DFT results

PET-OMat-S (machine-learned potential) run on NbSiC₂ (P6₃mc) finished: formation energy = 0.14 eV atom⁻¹
DFT-PBEsol run on NbMo (Cmme) finished: a-axis length = 3.190 Å, b-axis length = 4.543 Å, unit-cell parameter c = 9.017 Å, theoretical density = 9.601 g cm⁻³, average distance from each atom to its closest neighbor = 2.709 Å
r2SCAN+D3(BJ)-ATM run on D022 vanadium trialuminide (I4/mmm) finished: V/N = 14.3 A^3/atom
PET-MAD-S 1.6 (machine-learned potential) run on B2 MgAg, pressure: 5 GPa (remark: without LO-TO splitting) finished: highest-frequency Γ mode without LO–TO splitting = 236 cm-1
PBE0 run on YPtP (F-43m) finished: theoretical minimum vertical band gap = 0.858 eV
DFT-PBEsol run on wurtzite AlN (P63mc), +3% uniaxial strain along [1-100] finished: min. optical phonon freq. at Γ (imag. as negative) = 235.1 cm-1, isotropic average of the lattice thermal conductivity tensor at 300 K = 271.8 W/m·K, in-plane (⊥ c) lattice thermal conductivity at 300 K = 280.9 W/m·K, c-axis phonon thermal conductivity κ_ph at T = 300 K = 253.4 W/m·K, κ_l,avg (300 K, no isotope scattering) = 272.0 W/m·K; vs lab value: unstrained AlN (P63mc): thermal conductivity = 250 W/(m K) (ceramic), thermal conductivity = 170 W/(m K) (manufacturer's data); unstrained AlN (hexagonal, P63mc): thermal conductivity = 285 W/(m K)
WC run on Nb₃Ag (Pm-3m) finished: V/N = 17.5 A^3/atom
SevenNet-0 (machine-learned potential) run on cubic titanium carbide finished: V/N = 10.2 A^3/atom; vs lab value: volume = 10.13 Å³/atom (diffraction)
r2SCAN+D3(BJ) run on mercuric bromide (HgBr₂) (R-3m), constrained to the CdBr₂ lattice finished: average distance from each atom to its closest neighbor = 2.818 Å, mean bond length between the Hg site and its 6 nearest neighbours = 2.818 Å
DFT-PBEsol run on TaGa₃ (I4/mmm), constrained to the TaAl₃ lattice finished: resistivity ρ at 300 K = 34.4 micro-ohm cm
PBE0@PBE run on NaTlO2 (R-3m), -1% biaxial strain in the (0001) plane finished: theoretical band-gap energy = 2.49 eV
DFT-PBE run on AuCu3-type YPt₃, (001) biaxial strain, ε = +2% finished: electronic density of states near the Fermi level (within about 0.2 eV) = 0.738 states/eV per atom, Fermi velocity averaged over the Fermi surface = 3.829 10⁵ m/s, total energy per atom referenced to zero strain = 9.186 meV per atom, half-trace of the in-plane stress tensor (compression negative) = 4.020 GPa
DFT-r2SCAN run on ScB₃N₄ (P-43m) finished: m_e* = 0.49 m0
DFT-PBE run on TiSiC₂ (P-4m2) finished: bulk modulus B = 184 GPa
DFT-PBEsol run on In₂GaN₃ (I-4m2) finished: V/N = 14.0 A^3/atom
DFT-PBEsol run on bcc sodium finished: stiffness matrix element C44 = 6.27 GPa, VRH Poisson's ratio = 0.342; vs lab value: C44 = 4.19 GPa (single crystal, 299 K, adiabatic), Poisson's ratio = 0.34 (bcc, 298 K)
DFT-PBEsol run on Hf₂CN (P-6m2) finished: theoretical density = 13.40 g cm⁻³, average distance from each atom to its closest neighbor = 2.254 Å, a-axis length = 3.175 Å, unit-cell parameter c = 10.87 Å, mean bond length between the Hf site and its 6 nearest neighbours = 2.283 Å
PET-OMat-S (machine-learned potential) run on RuIrSi₂ (P4/mmm) finished: V/N = 13.1 A^3/atom
DFT-r2SCAN run on hexagonal close-packed zirconium finished: resistivity ρ at 300 K = 42.0 micro-ohm cm; vs lab value: resistivity = 42.4 μΩ cm (295 K)
DFT-PBEsol run on rutile tin dioxide (P4₂/mnm), (001) biaxial strain, ε = -3% finished: a-axis length = 4.630 Å, unit-cell parameter c = 3.294 Å, theoretical density = 7.088 g cm⁻³, average distance from each atom to its closest neighbor = 2.011 Å, shortest Sn nearest-neighbour distance = 2.011 Å, largest Sn–ligand distance in the first coordination shell = 2.075 Å; vs lab value: unstrained SnO2 (cassiterite, P42/mnm): density = 6.99 g/cm³ (gem-quality mineral); unstrained SnO2 (tetragonal, P42/mnm): a = 4.737, c = 3.185 Å
DFT-PBE run on AlB2-type titanium diboride (P6/mmm) finished: electronic density of states near the Fermi level (within about 0.2 eV) = 0.136 states/eV per atom, directionally averaged bare plasma frequency = 3.539 eV, intraband plasma energy for polarisation parallel to the basal plane = 3.639 eV, free-carrier plasma energy in the c direction = 3.330 eV, ρ × λ (directional average) = 23.25 10⁻¹⁶ Ω m², resistivity–mean free path product in the basal plane = 21.18 10⁻¹⁶ Ω m²
DFT-PBEsol run on ordered Sc₀.₅In₀.₅N (R3m), pressure: 5 GPa finished: m_e* = 0.21 m0
PBEsol on HSE06 bands + spin-orbit coupling run on wurtzite cadmium sulfide finished: directionally averaged electron mobility at 300 K = 386.8 cm²/Vs, electron mobility (⊥ c, 300 K) = 395.4 cm²/Vs, electron mobility μ_e in the c direction at 300 K = 369.6 cm²/Vs, p-type carrier mobility at 300 K (orientational average) = 24.99 cm²/Vs, 300 K ab-plane hole mobility μ_h = 27.64 cm²/Vs, 300 K hole mobility along the crystallographic c axis = 19.67 cm²/Vs; vs lab value: electron mobility = 250 cm²/(V s) (295 K), electron mobility = 265 cm²/(V s) (in the basal plane, 295 K, drift mobility, time of flight), electron mobility = 350 cm²/(V s) (hexagonal, 300 K), hole mobility = 50 cm²/(V s) (hexagonal, 300 K, highest reported), hole mobility = 15 cm²/(V s) (in the basal plane, 295 K, drift mobility, time of flight), hole mobility = 50 cm²/(V s) (wurtzite, 300 K)
SCAN run on zincblende gallium phosphide (F-43m), (001) biaxial strain, ε = -2.4% finished: hole effective mass m_h* harmonically averaged over directions = 0.224 m0, total energy per atom referenced to zero strain = 10.41 meV per atom, half-trace of the in-plane stress tensor (compression negative) = -3.761 GPa; vs lab value: unstrained GaP (cubic, F-43m): hole mass = 0.6 m_e
DFT-PBE run on Zn4SO3 (P-43m) finished: mixing enthalpy with respect to F-43m ZnS and F-43m ZnO = 75.05 meV per atom
DFT-PBEsol run on WC-type niobium nitride (P-6m2), pressure: 3 GPa finished: V/N = 10.6 A^3/atom; vs lab value: NbN (P-6m2) at ambient pressure: volume = 10.44 Å³/atom (diffraction)
DFT-PBEsol run on antifluorite magnesium germanide finished: V/N = 21.4 A^3/atom
PET-OMat-S (machine-learned potential) run on WTa₂Pt (P4/mmm) finished: V/N = 17.0 A^3/atom
DFT (LDA) run on ScNi (Pm-3m) finished: electronic density of states near the Fermi level (within about 0.4 eV) = 0.671 states/eV per atom
DFT-PBEsol run on rocksalt sodium fluoride, pressure: 4.5 GPa finished: m_e* = 0.55 m0
DFT-r2SCAN run on Zr₃Si (Pm-3m), constrained to the Zr₃Al lattice finished: electronic density of states near the Fermi level (within about 0.2 eV) = 0.850 states/eV per atom, Fermi velocity averaged over the Fermi surface = 3.612 10⁵ m/s, directionally averaged bare plasma frequency = 4.329 eV, ρ × λ (directional average) = 12.08 10⁻¹⁶ Ω m²
SevenNet-0 (machine-learned potential) run on BeMoO4 (I-4) (remark: without LO-TO splitting) finished: highest-frequency Γ mode without LO–TO splitting = 979 cm-1